Simulation summary

With PBEsol, we obtain for delta′-niobium nitride (space group P6_3/mmc, hexagonal) (+1.6% (0001) biaxial strain) a lowest zone-center optical phonon frequency (negative if imaginary) of 160.5 1/cm.
Calculations on ordered Ta0.75Nb0.25Ru (space group Pmmm, orthorhombic) with r2SCAN yield a lattice parameter along the a axis of 3.053 Å, a lattice parameter b of 6.106 Å, a cell length c of 6.809 Å, a mass density of 13.61 g cm⁻³, an average distance from each atom to its closest neighbor of 2.712 Å and a smallest first-neighbour distance of niobium of 2.828 Å.
With PBEsol, we obtain for rock-salt barium telluride (space group Fm-3m, cubic) (+1.2% uniaxial deformation along [001]) (remark: without LO-TO splitting) a top zone-centre optical mode of 98 1/cm.
With PBEsol, we obtain for InH2F (space group P4/mmm, tetragonal) (-1% (001) biaxial strain) a mean atomic volume of 15.0 Å³ per atom.
With PBE+D3(BJ), we obtain for In2SeS (space group P3m1) (at 3 GPa) (remark: without LO-TO splitting) a top zone-centre optical mode of 293 1/cm.
Calculations on Pb3Si3CGe5 (space group P3m1, trigonal) with PET-OMat-S (machine-learned potential) yield an enthalpy of formation of 0.43 eV per atom.
Calculations on TaRuCoAl (space group P4mm, tetragonal) (+0.75% (001) biaxial strain) with PBEsol yield an electronic DOS in a window of about ±0.2 eV centered on the Fermi energy of 0.541 states/eV per atom, an average electron speed at the Fermi level of 3.301 10⁵ m/s, a strain energy E_s of 2.008 meV/atom and an average in-plane stress (tensile positive) of 3.085 GPa.
Calculations on V5B2Si T2 phase (+1.6% (100) biaxial strain) with r²SCAN+rVV10 yield a calculated band-gap energy of 0.00 eV.
Calculations on TiPS3 (space group R-3) (+2% biaxial strain in the (0001) plane) with LDA yield a magnetic moment per atom of 0.07 μB per atom.
Calculations on wurtzite zinc oxide (space group P6_3mc, hexagonal) with Tersoff (force field) yield a B_0 of 146 GPa. Measurements on it find a bulk modulus of 139.9 GPa (ultrasonics).
With LDA, we obtain for Cd3S2Se (space group Cm, monoclinic) (-1.5% (100) biaxial strain) a mean atomic volume of 25.1 Å³ per atom.
With r2SCAN, we obtain for La2ScFeO6 (space group R-3, rhombohedral) an enthalpy of formation of -3.32 eV per atom.
Calculations on ZnNiFe4O8 (space group R3m, rhombohedral) with LAK yield a magnetic moment per atom of 1.57 μB per atom. As measured, Zn0.5Ni0.5Fe2O4 (alloy, spinel, Fd-3m) has a saturation moment per atom of 0.714 μB (low temperature).
With SevenNet-l3i5 (machine-learned potential), we obtain for SbAs (antimony arsenide) (space group R3m, rhombohedral) ([11-20]–[0001] shear strain: +1.5%) a strain energy E_s of 0.385 meV/atom and a shear component of the stress tensor of 0.305 GPa.
Calculations on MgZnSn2O6 (space group R3) (on the lattice of CdZnSn2O6) with PBE+D3 yield an electron effective mass m* of 0.19 m0.
With rev-vdW-DF2, we obtain for VMoSe2Te2 (space group P3m1, trigonal) a mean atomic volume of 22.6 Å³ per atom.
Calculations on NbP (niobium phosphide) (space group P6_3/mmc, hexagonal) with PBEsol yield a mean atomic volume of 18.9 Å³ per atom.
Calculations on TiCoSi (space group Pnma, orthorhombic) with PBE yield a distance from Si to its farthest first-shell neighbor of 2.632 Å.
With r2SCAN, we obtain for Zr2WVO8 (space group Cmmm) (-1% biaxial strain in the (001) plane) a mean atomic volume of 11.9 Å³ per atom.
With PBE, we obtain for cubic Rb3Bi (space group Fm-3m, cubic) (-0.75% uniaxial deformation along [111]) a mean atomic volume of 47.5 Å³ per atom.
With HSE06@PBE, we obtain for scheelite hafnium germanate ([100]–[001] shear strain: +4.5%) a calculated minimum direct band gap of 6.331 eV.
Calculations on In2B2N3P (space group P3m1, trigonal) with LDA (remark: doubtful: it includes the strain energy of another functional's geometry) yield an enthalpy of formation of -0.04 eV per atom.
Calculations on Ta4InTe4Se4 (space group F-43m, cubic) with MACE-MPA-0 (machine-learned potential) yield an aggregate compressional wave velocity V_P of 3.095 km s⁻¹, a polycrystalline shear wave velocity of 1.461 km s⁻¹ and a θ_D^el of 163.6 K.
Calculations on ilmenite-type manganese metagermanate (space group R-3, rhombohedral) (+0.8% (0001) biaxial strain) with rigid-ion Morse (force field) yield a mean atomic volume of 10.6 Å³ per atom. Measurements on unstrained MnGeO3 (Pbca) find a volume of 12.20 Å³/atom (diffraction).